Within DFT-PBE, tetragonal SiS₂ (I-42d, no. 122) is found to have a unit-cell edge length a of 5.641 angstrom and a lattice parameter c of 8.727 angstrom. In the lab, it shows a = 5.42, c = 8.718 Å (X-ray diffraction).